First-principles data

When rhombohedral InAlSb2 (space group R3m, No. 160) is calculated with SCAN (remark: doubtful: it includes the strain energy of another functional's geometry), the ΔHf is -0.18 eV atom⁻¹.
We ran DFT-PBEsol on trigonal ZrTiWN3 (space group P3m1, No. 156) and found that its ΔHf is -1.28 eV atom⁻¹.
We ran PBE+D3(BJ) on a 2D form of GeScSbSe4 (remark: doubtful) and found that its CBM depth below vacuum is 4.83 eV.
When a 2D form of InBiPBr (2L, parallel, top-layer Bi over bottom-layer Br) is calculated with r2SCAN+D3(BJ) (remark: doubtful), the DOS within ~0.2 eV of EF is 0.200 states/eV per atom.
We ran MACE-MPA-0 (machine-learned potential) on hexagonal LaYSc2O6 (space group P-6m2, No. 187) (2/2 SL) and found that its atomic volume is 14.5 Å^3/atom.
We ran PET-OMat-S (machine-learned potential) on orthorhombic RhNiCu (space group Imm2, No. 44) and found that its bulk modulus B0 is 187 GPa.
When HfNi2 (Fd-3m) is measured, the volume is 13.72 Å³/atom (diffraction). When C15 HfNi2 (space group Fd-3m) is calculated with MACE-MPA-0 (machine-learned potential), the atomic volume is 13.9 Å^3/atom.
When CrNiAs (P-62m) is measured, the ordered moment is 1.25 μB (powder, for Cr, neutron diffraction). When orthorhombic CrNiAs (space group Pmm2, No. 25) is calculated with MS2, the DOS within ~0.4 eV of EF is 0.621 states/eV per atom, the spin polarisation near the Fermi level is -15.51 % and the highest spin magnetic moment among all atomic sites is 2.986 μ_B.
We ran TASK on trigonal CdPbHg2Se4 (space group P3m1, No. 156) (1/1 SL) and found that its calculated energy gap is 1.08 eV.
In experiments on CdGeAs2 (I-42d), the formation enthalpy is -64.8 kJ/mol. We ran SCAN on chalcopyrite cadmium germanium arsenide and found that its ΔHf is -0.12 eV atom⁻¹.
In the lab, LaCo2Ge2 (I4/mmm) shows a = 4.11, c = 10.26 Å (powder X-ray diffraction). When LaCo2Ge2 (space group I4/mmm) is calculated with DFT-PBE, the density is 7.737 g/cc, the average distance from each atom to its closest neighbor is 2.528 Å, the lattice parameter along the a axis is 4.065 Å, the cell parameter along the c axis is 10.44 Å and the mean interatomic distance between cobalt and its 4 nearest neighbouring atoms is 2.359 Å.
We ran SevenNet-0 (machine-learned potential) on TiWO4 (space group Cmmm) (1 + 1 superlattice) (remark: doubtful: it relaxed to a cell whose proportions differ from the given one's by over 8%) and found that its bulk modulus B0 is 214 GPa.
We ran MACE-MPA-0 (machine-learned potential) on orthorhombic AgCuPdSn (space group Pmn21, No. 31) and found that its ΔHf is -0.17 eV atom⁻¹.
When hexagonal ZrWN2 (space group P-6m2, No. 187) is calculated with DFT-PBE, the DOS within ~0.4 eV of EF is 0.404 states/eV per atom.
When a 2D form of WSSe (double layer, interlayer rotation 180°, S at the W top site) is calculated with DFT (LDA) (remark: doubtful), the CBM depth below vacuum is 3.59 eV.
When orthorhombic CoNiGeSi (space group Pmn21, No. 31) (2/2 SL) is calculated with PET-OMat-S (machine-learned potential), the atomic volume is 12.7 Å^3/atom.